DFT results

A free-standing 2D crystal of NiClI (in-plane strain: -1.2%, biaxial) was studied in GGA-PBEsol (remark: doubtful), where its total magnetic moment per atom equals 0.63 μB/atom. Within r²SCAN, a free-standing 2D crystal of ordered Sn0.5Ge0.5Se is found to have a calculated Eg (direct) of 1.393 eV. Within mBJ, GeSi2O6 [C2] (under biaxial strain of +1% in the (001) plane, other dimensions fixed) is found to have a calculated Eg (direct) of 7.491 eV. Within GGA-PBE, Fe2Pt2Co3 [I4/mmm] is found to have a mean density of states in a window of roughly ±0.2 eV centred on EF of 1.071 states/eV per atom, a spin polarization near the Fermi level of -68.05 % and a maximum spin magnetic moment on a single atom of 2.762 Bohr magnetons. Within SevenNet-0 (machine-learned potential), V3Sb7 [Im-3m] is found to have a compression modulus of 71 GPa. A free-standing 2D crystal of InSe (in-plane strain: +0.5%, biaxial) was studied in CHGNet 0.3.0 (machine-learned potential) (remark: without LO-TO splitting), where its maximum zone-center phonon frequency (no LO-TO splitting) equals 165 cm⁻¹. Within MEAM (force field), L10 NiFe is found to have an average volume per atom of 11.5 Å³/atom. In the lab, it shows a volume of 11.49 Å³/atom (diffraction). Within r²SCAN, TaSiC2 [P63mc] is found to have a total density of states (TDOS) at EF of 0.330 states/eV per atom. Within MACE-MPA-0 (machine-learned potential), a free-standing 2D crystal of MoTe2 (uniaxial strain of +2.4% parallel to the shortest primitive vector) is found to have a minimum optical phonon frequency ω_min at the Γ point (imaginary modes negative) of 109.0 cm⁻¹. Within GGA-PBE, Ag6GeCrS8 [Pm] (remark: doubtful: the gap is so narrow that the bands may be inverted) is found to have an effective mass of electrons of 1.10 m₀. Hg6SeTe5 [Cmmm] was studied in LDA (remark: doubtful: it includes the strain energy of another functional's geometry), where its formation energy equals -0.08 eV atom⁻¹. Within LDA, InGa2AlSb4 [R3m] (-3% uniaxial deformation along [11-20]) is found to have an average volume per atom of 28.9 Å³/atom. Within PET-OMat-S (machine-learned potential), GeSiS4 [I-4] (+3% uniaxial strain along [001]) is found to have a minimum optical phonon frequency ω_min at the Γ point (imaginary modes negative) of 96.24 cm⁻¹. Within HSE06@PBE, ordered Ge1.5Si1.5N4 [Pm] (-1.5% uniaxial deformation along [100]) is found to have a calculated Eg of 4.86 eV. Within GGA-PBE, BiAlSe3 [R-3c] is found to have a calculated Eg of 0.00 eV. Within GGA-PBEsol, AlGe2TaO6 [Fm-3m] is found to have an average volume per atom of 11.2 Å³/atom.